Calculated properties

We ran r2SCAN on TaHfC2 in No. 141 and found that its mass density is 13.59 g cm⁻³, its energy above the convex hull of competing phases is 15 meV per atom, its crystal binding energy relative to isolated atoms is 8.30 eV atom⁻¹ and its electronic density of states at the Fermi level N(E_F) is 0.26 per eV per atom. Experiment gives Ta0.5Hf0.5C (alloy, rock salt, Fm-3m) a density of 13.6 g/cm³ (X-ray diffraction).
We ran r2SCAN on NaLaC2O6 in No. 26 and found that its lattice thermal conductivity along the most conductive direction at 300 K (BTE, r2SCAN) is 1.92 W/(m K).
We ran HSE06 on thoria in No. 225 and found that its volume per atom is 14.5 A^3/atom. When ThO2 (Fm-3m) is measured, the volume is 14.57 Å³/atom (diffraction).
When orthorhombic nickel(II) arsenate is calculated with HSE06, the κ-weighted median phonon MFP (HSE06, BTE, 300 K) is 68.5 nm, the four-phonon scattering fraction for heat-carrying phonons at 300 K (BTE, HSE06) is 2.8 % and the HSE06 gain in phonon thermal conductivity at 300 K on removing isotope scattering is 0.9 %.
When MgZnTe2 in P-4m2 is calculated with r2SCAN's bands fitted to HSE06's (with spin-orbit coupling), the bandgap of the input band structure (HSE06 with SOC) is 2.25 eV.
When CdAg2SiSe4 in No. 31 is calculated with HSE06+D3, the ΔE_f is -0.42 eV atom⁻¹.
We ran r2SCAN on the (021) Rh2MgP surface in No. 63 and found that its surface energy is 1.30 J/m².
We ran r2SCAN on GaMg2PN4 in No. 31 and found that its lattice thermal conductivity along the most conductive direction at 300 K (BTE, r2SCAN) is 50.48 W/(m K).
We ran r2SCAN on Ta5Ti2 in No. 12 and found that its ΔE_f is 0.06 eV atom⁻¹.
We ran r2SCAN+rVV10 on Nb2Sr6O11 in No. 1 and found that its net magnetic moment μ is 0.00 Bohr magnetons per atom.
We ran r2SCAN on neodymium aluminate in No. 167 (remark: 4f moments left out) and found that its net magnetic moment μ is 0.00 Bohr magnetons per atom.
When Sc4As3Se in No. 65 is calculated with r2SCAN, the theoretical energy gap is 0.00 eV.
We ran r2SCAN+rVV10 on Sc2OsPb in P4/mmm (remark: with spin-orbit coupling) and found that its energy above the convex hull of competing phases is 39 meV per atom.
When nitratine (sodium nitrate) in No. 167 (element: N, hole: whole) is calculated with HSE06, with a whole hole, the first inflection point of the N K-edge (HSE06) is 404.0 eV, the N K-edge first-peak energy (HSE06) is 404.3 eV, the HSE06 σ_abs at the first N K-edge XAS peak is 6.489 Mb and the N K-edge XAS energy at maximum intensity, E_max (HSE06) is 404.3 eV.
We ran r2SCAN+U on NiTiO3 in R3c and found that its shear modulus μ is 85 GPa and its E is 223 GPa.
We ran r2SCAN on SnBeAg2Te4 in No. 121 and found that its bulk modulus B is 46 GPa.
We ran HSEsol, of the electrons alone, at long wavelengths on PdCa2H4 in No. 139 and found that its optical anisotropy Δn is 1.341 and its index of refraction (n) is 3.263.
When Pd7SbAs2 in No. 139 is calculated with r2SCAN, the net magnetic moment μ is 0.00 Bohr magnetons per atom.
We ran r2SCAN on the (010) Ga9Ag2Mg3 surface in No. 71 (remark: perhaps lowered by a distortion) and found that its surface energy is 0.69 J/m².
We ran r2SCAN+rVV10 on the (111) CaBe2Ge2-type Ir2GdSi2 surface and found that its work function φ is 4.49 eV.
We ran HSEsol on AlCdSbTe in No. 9 and found that its volume per atom is 31.1 A^3/atom.
We ran r2SCAN on Ni9Y2Gd in No. 166 and found that its volume per atom is 14.2 A^3/atom.
We ran r2SCAN on Zr2GeTe in No. 194 and found that its ΔE_f is -1.02 eV atom⁻¹.
When vacancy-ordered double perovskite cesium hexachlorotechnetate is calculated with r2SCAN+rVV10, the ΔE_f is -1.79 eV atom⁻¹.